First-principles data

| compound | symmetry | method | result | measured |
|---|---|---|---|---|
| Cs2ZnPdF6 | Fm-3m | r²SCAN | volume per atom 15.9 Å^3/atom | - |
| KMnO2 | C2/m | r2SCAN+rVV10 | density ρ 4.09 g/cm3; energy relative to competing phases 18 meV per atom; cohesive energy (E_coh) 4.54 eV atom⁻¹ | - |
| Sr₃WN₃ | P6₃/m, #176 | PBEsol | enthalpy of formation -0.87 eV atom⁻¹ | - |
| BaSn₄Te₅ | R3̄m, #166 | r²SCAN | enthalpy of formation -0.59 eV atom⁻¹ | - |
| KTmS₂ | R3̄m, #166 | HSE06 | enthalpy of formation -2.08 eV atom⁻¹ | - |
| SrC₂ | Pa3̄, #205 | PBE | volume per atom 19.7 Å^3/atom | SrC2 (I4/mmm): volume 19.09 Å³/atom (diffraction) |
| KPdAlCl₆ | P2₁/m, #11 | r²SCAN | calculated bandgap energy 1.31 eV | - |
| Sr2CoRuO6 | C2/m | r2SCAN+U | maximum magnetic moment on an individual atom 2.92 Bohr magnetons; net magnetization 0.00 T | - |
| KNaO | P4/nmm | HSE06 | volume per atom 16.4 Å^3/atom | - |
| KNaS | P4/nmm | r²SCAN | shear elastic modulus 14.4 GPa; modulus of elasticity 36 GPa | - |
| Cs₃SnF₅ | Pm, #6 | PBEsol, quasi-harmonic to first order | PBEsol coefficient of linear thermal expansion (CLTE) at room temperature, averaged over the three axes 46.9 10⁻⁶/K; thermodynamic Gruneisen parameter γth from PBEsol at room temperature 1.32; PBEsol temperature derivative of pressure at constant volume at room temperature 2.08 MPa/K | - |
| Li₁₀Ge₅IrO₁₈ | C2, #5 | r²SCAN | enthalpy of formation -1.93 eV atom⁻¹ | - |